DFT results

* BiSb3TeS5 (Pm): r²SCAN (remark: doubtful: it includes the strain energy of another functional's geometry) enthalpy of formation -0.25 eV per atom
* Zr2Nb2C3 (R-3m): r²SCAN enthalpy of formation -0.74 eV per atom
* Ca2Y3LuO8 (Cm): MACE-MPA-0 (machine-learned potential) enthalpy of formation -3.49 eV per atom
* Ni4HfMg3 (P4/mmm): GAM (remark: doubtful: it includes the strain energy of another functional's geometry) enthalpy of formation -0.16 eV per atom
* MnFe2Al3 (P4/mmm): HSE06 (remark: doubtful: it includes the strain energy of another functional's geometry) enthalpy of formation 0.14 eV per atom
* AuNb (Cmme): MS-PBEl (remark: doubtful: it includes the strain energy of another functional's geometry) enthalpy of formation -0.18 eV per atom
* InAl3As2Sb2 (Cm): PBEsol enthalpy of formation -0.19 eV per atom
* AgBa2O4 (I4/mmm): MACE-MPA-0 (machine-learned potential) enthalpy of formation -1.68 eV per atom
* SrBaGeS4 (P21/m): HSE06 enthalpy of formation -1.61 eV per atom
* Ru3CrNb2 (R-3m): PBEsol enthalpy of formation -0.10 eV per atom
* beta-TaNO (P21/c): r²SCAN enthalpy of formation -2.18 eV per atom
* Zn2ScLa (P4/mmm): AM05 (remark: doubtful: it includes the strain energy of another functional's geometry) enthalpy of formation -0.25 eV per atom
* Au5LuY2 (Amm2): PBEsol enthalpy of formation -0.82 eV per atom
* NbZrHf2S8 (Pm), two-dimensional crystal, 1L: r2SCAN+rVV10+SOC enthalpy of formation -1.62 eV per atom
* SnTe (Pnma): rVV10 enthalpy of formation -0.28 eV per atom; vs measured: SnTe (Fm-3m): formation enthalpy = -60.6 kJ/mol (give or take 0.043, at 298 K, by mass spectrometry of the vapour)
* AgCuSi4P6 (Cm): r2SCAN+D4 enthalpy of formation -0.21 eV per atom
* Ga2Zr2Ti (P4/mbm): PBEsol enthalpy of formation -0.55 eV per atom
* InAg2Sr2 (P4/mbm): LDA (remark: doubtful: it includes the strain energy of another functional's geometry) enthalpy of formation -0.33 eV per atom
* Rh3La2Ge (P63/mmc): HSE06 (remark: doubtful: it includes the strain energy of another functional's geometry) enthalpy of formation -0.93 eV per atom
* Hf3Au2CuAl3 (P-62m): LDA (remark: doubtful: it includes the strain energy of another functional's geometry) enthalpy of formation -0.52 eV per atom
* AuPtNi3Sc (R3m): PBEsol enthalpy of formation -0.50 eV per atom
* AgPt3Ca4 (R-3m): vdW-DF2 (remark: doubtful: it includes the strain energy of another functional's geometry) enthalpy of formation -1.04 eV per atom
* Mg2Y3In (P4/mmm): r²SCAN enthalpy of formation -0.32 eV per atom
* TiHfSSe3 (C2/m): PET-OMat-S (machine-learned potential) (remark: doubtful: it includes the strain energy of another functional's geometry) enthalpy of formation -1.25 eV per atom
* V2SeS3N6Cl4 (P1): r²SCAN (remark: doubtful: it includes the strain energy of another functional's geometry) enthalpy of formation -0.34 eV per atom
* InSnAgSe3 (Cmcm): PBEsol enthalpy of formation -0.34 eV per atom
* Ti4AlSb (C2/m): r2SCAN+SOC enthalpy of formation -0.39 eV per atom
* GeSnSiC3 (P1): PET-OMat-S (machine-learned potential) enthalpy of formation 0.60 eV per atom
* BaCa3Sr2Fe2O12 (P-4): r²SCAN enthalpy of formation -2.24 eV per atom
* Ga4CuAg (P4/mmm): r²SCAN enthalpy of formation -0.02 eV per atom
* AgAuAl2O4 (P-6m2): mBEEF (remark: doubtful: it includes the strain energy of another functional's geometry) enthalpy of formation -2.15 eV per atom
* HfTiVSi2Ge (Pmmn): TM enthalpy of formation -0.51 eV per atom